DFT results

As2OTe2 in P4/nmm, at 6 GPa by PBE+D3 (remark: doubtful) -> D(E) averaged from about 0.2 eV below to about 0.2 eV above E_F 0.135 states/eV per atom
Ba2ZrTiO6 in Fm-3m, -1.5% uniaxial strain along [110], other dimensions held by AM05 -> conduction-band effective mass 0.55 m0
Ta2O5 in Cmmm, at 7.5 GPa by PBEsol -> unit-cell edge length a 3.804 Å, unit cell dimension b 12.87 Å, c-axis lattice parameter 3.833 Å, calculated density 7.821 g/cm3, average nearest-neighbor distance 1.917 Å, shortest O nearest-neighbour distance 1.884 Å [observed: Ta2O5 (phase not stated) at ambient pressure: density = 8.2 g/cm³ (printed as specific gravity)]
lanthanum yttrium oxide (LaY3O6) in Cm by PBEsol -> mean atomic volume 13.9 A^3/atom
ordered Sn0.2Si0.8C in P3m1, (0001) plane strained biaxially by +0.8% by PBE0@PBE -> calculated E_g 2.20 eV
lithium chromium oxide (Li2CrO4) in Cmcm by MACE-MPA-0 (machine-learned potential) (remark: without LO-TO splitting) -> highest-frequency Γ mode without LO–TO splitting 915 cm-1
ordered Mo0.25W0.75 in P2/m by PBEsol (remark: doubtful: it includes the strain energy of another functional's geometry) -> E_form 0.01 eV atom⁻¹
sodium cadmium arsenide (Na5Cd2As3) in I4/mmm by r2SCAN -> mean atomic volume 23.4 A^3/atom
indium gallium oxide (InGaO3) in Pnma by PBE -> mean atomic volume 11.0 A^3/atom [observed: InGaO3 (P63/mmc): volume = 11.42 Å³/atom (diffraction)]
breithauptite (NiSb) in P63/mmc, -2% uniaxial strain along [0001] by r2SCAN -> mean strain normal to the load axis 0.588 %
ClOSc in P4/nmm by PBEsol -> ε(0) 43.8
K2FeCoSe4 in C2, +2.4% biaxial strain in the (001) plane by PBE -> mean atomic volume 28.5 A^3/atom
vanadium sulfide (VS2), 2D sheet, uniaxial Δa/a_0 = +1.5%, with a the shortest lattice vector by PBEsol -> magnetic moment per atom 0.27 μB per atom
Fe-Co-Pd compound Fe8Co5Pd3 in Cmm2, (001) plane strained biaxially by +1.5% by PET-OMat-S (machine-learned potential) -> mean atomic volume 12.7 A^3/atom
Ti3Ni3SiGe2 in P-62m by PET-OMat-S (machine-learned potential) -> E_form -0.69 eV atom⁻¹
ordered W0.5Mo0.5SSe in Pm by GFN1-xTB (tight binding) (remark: doubtful: it relaxed to a cell whose proportions differ from the given one's by over 8%) -> direction-averaged hole mass m_h (harmonic mean) 0.887 m0
ruthenium cobalt hydride (RuCoH3) in Cmcm by MACE-MPA-0 (machine-learned potential) -> E_form 0.15 eV atom⁻¹
Ge3HfSi2 in Cm by PBE -> E_form 0.14 eV atom⁻¹
Cd2GeO6Ti in R3, lattice parameters set to Mg2TiGeO6 values by PBE -> lowest Γ-point phonon frequency excluding acoustic modes (imaginary reported as negative) 123.8 cm-1, ε_∞ (isotropic average) 5.086
Ruddlesden-Popper Ba2O4Ru, -2% axial strain in the [100] direction by PBE -> D(E) averaged from about 0.2 eV below to about 0.2 eV above E_F 0.529 states/eV per atom, E_strain 1.679 meV per atom, uniaxial normal stress (compression negative) -2.116 GPa
SnGe in R3m, +1% biaxial strain in the (0001) plane by PET-MAD-S 1.6 (machine-learned potential) -> E_strain 1.728 meV per atom, mean in-plane stress σ_∥ (positive = tensile) 0.918 GPa
calcium tin titanium oxide (CaSnTi2O6) in Pmm2 by optB88-vdW -> direction-averaged hole mass m_h (harmonic mean) 1.223 m0
AsHg2I in R3m by r2SCAN+rVV10 (remark: doubtful: it includes the strain energy of another functional's geometry) -> E_form -0.16 eV atom⁻¹
Ti3B2Si in P63/mmc, on the lattice of Ti3C2Si by PBE -> average nearest-neighbor distance 2.240 Å, avg. NN distance at the B site (6 neighbors) 2.182 Å
GeHfO8Sn2 in Cmm2, under uniaxial strain of +3% in the [100] direction, other dimensions fixed by r2SCAN -> direction-averaged hole mass m_h (harmonic mean) 1.616 m0
Al4AsSb3 in R3m by PET-OMat-S+D3(BJ) (machine-learned potential) -> mean atomic volume 27.5 A^3/atom
SrCaZr2O6 in P4mm by rigid-ion Morse (force field) (remark: doubtful) -> compression modulus 184 GPa
Ga3Al3N4As2 in Pmm2, +2% uniaxial strain along [010] by r2SCAN -> mean atomic volume 14.3 A^3/atom
B2 CuPd, (001) plane strained biaxially by -1% by SevenNet-0 (machine-learned potential) -> E_strain -0.195 meV per atom, mean in-plane stress σ_∥ (positive = tensile) 0.242 GPa
ordered Sn0.25Si0.75O2 in C2/m, -2% axial strain in the [010] direction by PBE -> E_strain 5.621 meV per atom, uniaxial normal stress (compression negative) -9.971 GPa
indium gallium phosphide (InGa2P3) in P63mc, lattice parameters set to InGa2As3 values by PBE -> shear modulus (VRH average) 34.89 GPa, Hill-averaged Young's modulus 78.36 GPa, stiffness matrix element C11 83.59 GPa, stiffness matrix element C12 14.54 GPa, stiffness matrix element C13 4.68 GPa, stiffness matrix element C33 96.70 GPa
hexagonal La2O3, (0001) plane strained biaxially by -1.6% by HSE06@PBE -> calculated E_g 5.81 eV [observed: unstrained La2O3 (P-3m1): band gap = 5.4 eV (single crystal, optical absorption edge)]